Simulation summary

formula & space group & system & functional & remark & calculated energy band gap [eV] & expt. \\
\hline
Al2ZnSeS3 & Cm, no. 8 & - & HISS & - & 4.03 & - \\
MoWNb2 & Cmm2, no. 35 & - & HISS & - & 0.00 & - \\
La4SeS3At4 & Cm, no. 8 & - & HSE06+D3(BJ) & - & 2.96 & - \\
GaSrB2O6 & R-3, no. 148 & (0001)-plane biaxial strain: -0.5% & r2SCAN+D4 & - & 0.00 & - \\
GaAg2Sr & R-3m, no. 166 & uniaxial strain ε = -0.8% along [1-100] & hybrid DFT (HSE06) & - & 0.00 & - \\
ZnSiN2 & P3m1 & at 6 GPa & DFT (LDA) & - & 1.04 & - \\
MoP2 & C2/m & +3% biaxial strain in the (001) plane & DFT (r2SCAN) & - & 0.00 & unstrained MoP2 (orthorhombic Cmc21): band gap = 0 eV (metallic, no gap) \\
Pb4BeS5 & Immm, no. 71 & - & hybrid DFT (HSE06) & - & 0.23 & - \\
sodium hexafluorotitanate & P-31m, no. 162 & - & evGW@r2SCAN & - & 12.06 & - \\
AlAgSe2O8 & C2/m, no. 12 & - & r2SCAN+D3(BJ) & - & 2.38 & - \\
InKSiGeO6 & C2, no. 5 & - & hybrid DFT (HSE06) & - & 4.88 & - \\
ZnSnSe2 & R3m, no. 160 & external pressure of 1 GPa & r2SCAN0 & - & 1.60 & - \\
SrNiSeO6 & P312 & at 2 GPa & DFT (PBEsol) & - & 1.11 & - \\
Zn6S5Te & Cm & +2% uniaxial strain along [010] & DD-RSH-CAM & - & 2.38 & - \\
ZnCdMg2O4 & I-42m, no. 121 & - & hybrid DFT (HSE06) & - & 2.99 & - \\
Al2BPAs2 & P3m1, no. 156 & (0001) plane strained biaxially by +1%, remaining dimensions unchanged & hybrid DFT (HSE06) & - & 1.06 & - \\
Mn2V3TaTi4 & Amm2, no. 38 & - & BLYP & - & 0.00 & - \\
GaIn4Sb5 & Imm2, no. 44 & - & hybrid DFT (HSE06) & - & 0.28 & Ga0.2In0.8Sb (alloy, F-43m): band gap = 0.23 eV (polycrystal, 300 K, electrical and optical) \\
MgCu5 & P-62m & - & DFT (r2SCAN) & - & 0.00 & - \\
PbTi2 & P63/mmc, no. 194 & - & hybrid DFT (HSE06) & - & 0.00 & - \\
VZrHfN3 & P3m1, no. 156 & - & PBEsol+DMFT & not the ground state & 0.00 & - \\
MoW2Ta2 & C2/m, no. 12 & - & HSE03+SOC & - & 0.00 & - \\
Zn2CdSeTe2 & P3m1, no. 156 & - & DFT (r2SCAN) & - & 0.59 & - \\
CuHg3 & Pm-3m, no. 221 & - & r2SCAN+SOC & - & 0.00 & - \\